Computed values

CdGeN₂ (#187) / rev-vdW-DF2 / mean atomic volume 16.3 A^3/atom
ordered TiSi₀.₅Ge₀.₅ (#10), +3% biaxial strain in the (001) plane / PBE / mean atomic volume 16.2 A^3/atom
Sc (#166), +2% biaxial strain in the (0001) plane / PET-MAD-S 1.6 (machine-learned potential) / mean atomic volume 26.0 A^3/atom; vs observed: unstrained Sc (P63/mmc): volume = 24.81 Å³/atom (diffraction)
chalcopyrite AgAlTe₂, +3% uniaxial strain along [100] / LDA / mean atomic volume 29.1 A^3/atom; vs observed: unstrained AgAlTe2 (I-42d): volume = 29.31 Å³/atom (diffraction)
lonsdaleite (C), +1% biaxial strain in the (0001) plane / MACE-MPA-0 (machine-learned potential) / mean atomic volume 5.9 A^3/atom; vs observed: unstrained C (P63/mmc): volume = 5.66 Å³/atom (diffraction)
rock-salt SnTe (#225) / PBE / mean atomic volume 33.4 A^3/atom; vs observed: volume = 31.11 Å³/atom (diffraction)
FeIr₃ (#221) / CHGNet 0.3.0 (machine-learned potential) (remark: not the ground state) / mean atomic volume 13.7 A^3/atom
Ti₂CO₂ (#119), at 9 GPa / PBEsol / mean atomic volume 11.2 A^3/atom